Simulation summary

formula	space group	system	method	remark	result	observed
HfS4Zr	Cmmm, no. 65	-	r2SCAN	-	volume 22.9 Å³/atom	-
InRb2ScSe4	I-42m, no. 121	-	PBEsol	-	min. optical phonon freq. at Γ (imag. as negative) 60.63 cm-1	-
IrO2	P42/mnm	-	PBEsol	-	volume 10.6 Å³/atom	volume = 10.68 Å³/atom (diffraction)
PbSbAsO6	P312	+2% biaxial strain in the (0001) plane, other dimensions held	PBE	-	average distance from each atom to its closest neighbor 1.999 Å; minimum first-shell coordination distance d_min of Pb 2.632 Å; d_max from Pb to its first coordination shell 2.632 Å	-
ditungsten nitride	P-3m1, no. 164	-	r²SCAN+rVV10	-	calculated E_gap 0.00 eV	-
TiTaAlC	P-3m1	+3% biaxial strain in the (0001) plane, other dimensions held	PBEsol	-	mean density of states in a window of roughly ±0.2 eV centred on E_F 0.310 states/eV per atom; strain energy E_s 30.61 meV/atom; average in-plane stress (σ_xx + σ_yy)/2 (tensile > 0) 11.53 GPa	-
Mo2W3	Fmmm, no. 69	-3.6% biaxial strain in (100), no Poisson relaxation	EAM (force field)	-	strain energy E_s 94.42 meV/atom; average in-plane stress (σ_xx + σ_yy)/2 (tensile > 0) -28.11 GPa	-
CuNi3	Pmmm, no. 47	-	WC	-	total magnetic moment per atom 0.38 μB/atom	-
PtTe4V	P2/m, no. 10	uniaxial strain ∥ [100]: -2.4%	revPBE	-	mean density of states in a window of roughly ±0.2 eV centred on E_F 0.631 states/eV per atom; spin polarisation of the electronic states near the Fermi level 51.27 %; largest on-site spin moment 1.622 μ_B	-
wurtzite aluminum antimonide	P63mc, no. 186	ε_biax = +1.5% in the (0001) plane	PBE0	-	calculated minimum direct energy gap 1.989 eV	unstrained AlSb (zincblende, F-43m): smallest direct gap = 2.22 eV (298 K, electroreflectance)
InGaS2	P-6m2	on the lattice of InGaSe2	PBE+D3(BJ)	-	min. optical phonon freq. at Γ (imag. as negative) 13.71 cm-1	-
cupric oxide	Cmce, no. 64	ε_biax = -2.4% in the (001) plane	r²SCAN+rVV10	-	volume 9.7 Å³/atom	unstrained CuO (C2/c): volume = 10.13 Å³/atom (diffraction)
wurtzite indium phosphide	P63mc, no. 186	-	PET-OMAD-S (machine-learned potential)	-	elastic stiffness c44 26.20 GPa; ν_VRH 0.297; calculated Vickers hardness (empirical relation) 4.516 GPa; polycrystalline P-wave velocity 4.662 km s⁻¹; polycrystalline shear wave velocity 2.506 km s⁻¹; Debye temperature (elastic) 283.3 K	InP (F-43m): longitudinal speed of sound = 5.13 km/s; InP (cubic, F-43m): Knoop hardness = 535 kgf/mm² (298 K); InP (zincblende, F-43m): Poisson's ratio = 0.37 (single crystal, 300 K, stress and strain within (111) plane, derived from measured elastic constants, ultrasound velocity), transverse speed of sound = 3.1 km/s (300 K), Debye temperature = 321 K (300 K)
Pb2STe	Pm, no. 6	-	PBEsol	-	calculated minimum direct energy gap 0.443 eV	-
AlIn5P6	Pm, no. 6	+2% biaxial strain in (001), no Poisson relaxation	HSE06@PBE	-	calculated minimum direct energy gap 1.171 eV	-
As2LiO7Sc	C2, no. 5	-	LDA	-	volume 12.1 Å³/atom	-
BaCSeSn	R3m, no. 160	under 2 GPa	PBE	-	average Fermi velocity 2.106 10⁵ m/s	-
CSi3	P-4m2, no. 115	ε_biax = +3.6% in the (001) plane	GFN1-xTB (tight binding)	-	min. optical phonon freq. at Γ (imag. as negative) 179.8 cm-1	-
BeGeCTe	I212121	-	SCAN	doubtful	mean density of states in a window of roughly ±0.2 eV centred on E_F 0.095 states/eV per atom	-
Nb6W	Fmmm, no. 69	uniaxial strain ∥ [100]: +2.4%	PBEsol	-	mean density of states in a window of roughly ±0.2 eV centred on E_F 1.161 states/eV per atom; strain energy E_s 5.373 meV/atom; uniaxial stress σ (positive in tension) 4.838 GPa	-
Br5LiNa4	I4/mmm, no. 139	uniaxial strain ∥ [001]: -1%	PET-MAD-S 1.6 (machine-learned potential)	-	volume 25.1 Å³/atom	-
NbMn	Cmmm	-	PBE	-	min. optical phonon freq. at Γ (imag. as negative) 190.8 cm-1	-
monoclinic BaBiO3	C2/m	-	PBEsol	-	formation energy from the elements -1.86 eV/atom	-
STeW	-	2D sheet	LDA	-	calculated E_gap 1.27 eV	-